Computed values

Al₂Ga₂NP₃ (space group Cm, no. 8), +1% (100) biaxial strain; LDA; calculated band gap: 0.38 eV
YLuCr₂O₈ (yttrium lutetium chromium oxide) (space group I4̄m2, no. 119), ferromagnetically ordered; OFR2; density of states within about 0.4 eV of the Fermi level: 0.386 states/eV per atom; spin polarisation near the Fermi level: 98.76 %; largest spin moment on one atom: 0.937 μB
Mg2NiAg (space group Fm-3m); EAM (force field) (remark: without LO-TO splitting); highest zone-center phonon frequency: 263 cm-1
post-aragonite CaCO₃, under an applied pressure of 2 GPa; rSCAN; volume: 10.2 Å³/atom; vs lab value: CaCO3 (R-3c) at ambient pressure: volume = 12.20 Å³/atom (diffraction)
Rh₃Pt₂Ni intermetallic (space group P3m1, no. 156); SevenNet-l3i5 (machine-learned potential) (remark: not the ground state); lowest optical phonon at the zone centre (negative if imaginary): 41.68 cm⁻¹
VRu3 (space group Pm-3m); PBEsol+SOC; bulk modulus: 306 GPa
V₄ZrS₁₀ (vanadium zirconium sulfide) (space group P3̄m1, no. 164), -2% (0001) biaxial strain; rev-vdW-DF2; volume: 17.3 Å³/atom
Mn₂CoGe (manganese cobalt germanide) (space group P4/mmm, no. 123), +1.5% (001) biaxial strain; PBEsol+DMFT; largest lasting moment of a d shell in the paramagnet: 2.475 μB; largest instantaneous moment of a d shell: 2.928 μB